First-principles data

| Compound | Symmetry | System | Theory | Remark | Result | expt. |
|---|---|---|---|---|---|---|
| HfVO4 | Pc | biaxially strained by +2% in the (001) plane, cell otherwise fixed | DFT (PBEsol) | - | electronic density of states near the Fermi level (within about 0.4 eV) 0.364 states/eV per atom; near-EF spin polarization 98.19 %; maximum site-projected spin moment 0.778 Bohr magnetons; energy relative to the unstrained structure 11.84 meV/atom; mean in-plane stress (negative in compression) 9.177 GPa | - |
| 1T-SnSe2 | P-3m1 | -2% biaxial strain in the (0001) plane | vdW-DF | - | energy relative to the unstrained structure 7.317 meV/atom; mean in-plane stress (negative in compression) -1.987 GPa | - |
| wurtzite InSb | P63mc | - | DFT (PBE) | - | unit cell dimension a 4.681 Å; c lattice constant 7.700 Å; mass density 5.377 g cm⁻³; mean nearest-neighbour distance 2.871 Å; minimum first-shell distance around Sb 2.871 Å; maximum distance from Sb to its first-shell neighbors 2.881 Å | InSb (P63mc): a = 4.571, c = 7.522 Å (nanostructure, X-ray diffraction); InSb (cubic, F-43m): density = 5.775 g/cm³ (300 K) |
| ZrScInC | P-6m2 | - | revTPSS | - | electronic density of states near the Fermi level (within about 0.2 eV) 0.599 states/eV per atom | - |
| SiO2 | P213 | +2.4% axial strain along [110] at fixed cross-section | non-SCC DFTB (tight binding) | - | energy relative to the unstrained structure -2.617 meV/atom; σ_uniaxial (tensile > 0) 1.645 GPa | - |
| rutile MnF2 | P42/mnm | biaxially strained by +3.6% in the (001) plane, cell otherwise fixed | MACE-MPA-0 (machine-learned potential) | not the ground state; without LO-TO splitting | highest optical phonon frequency at Γ 339 cm^-1 | unstrained MnF2 (rutile, P42/mnm): highest zone-centre phonon = 476 cm⁻¹ (single crystal, 298 K, B2g, highest Raman-active mode; infrared modes not listed, Raman scattering) |
| NbWS4 | P-6m2 | (0001) biaxial strain, ε = -0.8% | GFN1-xTB (tight binding) | - | electronic density of states near the Fermi level (within about 0.2 eV) 0.720 states/eV per atom; energy relative to the unstrained structure 1.090 meV/atom; mean in-plane stress (negative in compression) -1.552 GPa | - |
| ordered ZnS0.5Se0.5 | R3m | - | DFT (PBE) | doubtful: it includes the strain energy of another functional's geometry | formation energy per atom -0.75 eV atom⁻¹ | - |